Computed values

Crystal & Space group & System & Functional & Result & observed \\
\hline
Zr$_6$Ti$_7$B$_{16}$ & Immm & - & r2SCAN & crystal density 5.38 g/cc; energy relative to competing phases 50 meV/atom; E$_{coh}$ 6.60 eV atom⁻¹; density of states at the Fermi level 0.37 per eV per atom & - \\
W$_3$Ir & Pm$\bar{3}$n & - & PBE & volume 15.8 Å3/atom & - \\
MnPd$_2$F$_7$ & P2$_1$ & - & r2SCAN+U & crystal density 5.07 g/cc & - \\
Ca$_4$SbI$_5$ & Cmmm & - & r2SCAN+D3 & volume 37.7 Å3/atom & - \\
ilmenite-type NaNbO$_3$ & R$\bar{3}$ & - & r2SCAN & crystal density 4.25 g/cc; energy relative to competing phases -49 meV/atom; E$_{coh}$ 5.95 eV atom⁻¹ & NaNbO3 (orthorhombic, Pbcm): density = 4.55 g/cm³ \\
Mg$_2$ZrI$_6$ & P2$_1$/m & - & r2SCAN+rVV10 & formation enthalpy -1.14 eV atom⁻¹ & - \\
Li$_2$TiGe$_2$O$_7$ & C2/c & - & r2SCAN & total magnetic moment per atom 0.00 μB/atom & - \\
Cs$_2$CuNbSe$_4$ & Fddd & - & r2SCAN+rVV10 & volume 32.9 Å3/atom & volume = 33.39 Å³/atom (293 K, diffraction) \\
Ca$_5$Cu$_2$Cd & I4/mcm & - & r2SCAN & crystal density 3.18 g/cc; energy relative to competing phases -10 meV/atom; E$_{coh}$ 2.58 eV atom⁻¹; density of states at the Fermi level 0.65 per eV per atom & - \\
LaRu$_3$Ga$_2$ & P6/mmm & NM calculation & r2SCAN & crystal density 9.19 g/cc; E$_{coh}$ 5.09 eV atom⁻¹; density of states at the Fermi level 1.282 per eV per atom & - \\
Y(OH)F2·H2O & P21/c & - & r2SCAN+rVV10 & crystal density 3.72 g/cc; energy relative to competing phases 23 meV/atom; E$_{coh}$ 4.88 eV atom⁻¹ & - \\
Rb$_2$TcOF$_4$ & Cmcm & - & r2SCAN & crystal density 3.97 g/cc; energy relative to competing phases -18 meV/atom; E$_{coh}$ 4.43 eV atom⁻¹ & - \\